First-principles data

Q: What does r2SCAN+rVV10 give for La4Ru (No. 62)?
A: The net magnetic moment μ is 0.00 Bohr magnetons per atom.

Task: estimate the r2SCAN+rVV10 result for TbBiCl6 (C2) (remark: 4f moments left out).
Answer: net magnetic moment μ 0.00 Bohr magnetons per atom

Task: estimate the r2SCAN+U result for Ni15FeSi8O32 (No. 12).
Answer: net magnetic moment μ 0.04 Bohr magnetons per atom

Task: estimate the r2SCAN+rVV10 result for MnAs2Se4 (No. 166).
Answer: net magnetic moment μ 0.00 Bohr magnetons per atom

Q: What does r²SCAN give for Ca2SnO4 (calcium orthostannate) (No. 55)?
A: The net magnetic moment μ is 0.00 Bohr magnetons per atom.

Task: estimate the r²SCAN result for CaRuSi2 (No. 11).
Answer: net magnetic moment μ 0.00 Bohr magnetons per atom

Q: What does r2SCAN+rVV10 give for ScTe2 (No. 71)?
A: The net magnetic moment μ is 0.00 Bohr magnetons per atom.

Q: What does PBEsol give for Sr7Mg16PtP16 (No. 8)?
A: The net magnetic moment μ is 0.00 Bohr magnetons per atom.

Q: What does HSEsol give for MgCd8Zn7Te12Se4 (P1)?
A: The net magnetic moment μ is 0.00 Bohr magnetons per atom.

Task: estimate the r²SCAN result for Heusler LiPd2Ge (Fm-3m).
Answer: net magnetic moment μ 0.00 Bohr magnetons per atom

Task: estimate the r²SCAN result for CoPt5 (No. 123) (remark: the magnetic order is undecided).
Answer: net magnetic moment μ 0.63 Bohr magnetons per atom

Q: What does r²SCAN give for Sr2LaFe3O9 (No. 164)?
A: The net magnetic moment μ is 0.00 Bohr magnetons per atom.

Task: estimate the HSE06 result for MnSnTeO6 (P321) (remark: the magnetic order is undecided).
Answer: net magnetic moment μ 0.00 Bohr magnetons per atom
In experiments on MnSnTeO6 (P321), the saturation moment per atom is 0.5444 μB (chiral trigonal, MnSb2O6 type, powder, 2.5 K, pulsed-field magnetisation).

Q: What does r²SCAN give for Mn6N (No. 12)?
A: The net magnetic moment μ is 0.00 Bohr magnetons per atom.

Q: What does r²SCAN give for ScHfRh2 (No. 225)?
A: The net magnetic moment μ is 0.00 Bohr magnetons per atom.

Q: What does r²SCAN give for TlLaTe4 (No. 125)?
A: The net magnetic moment μ is 0.00 Bohr magnetons per atom.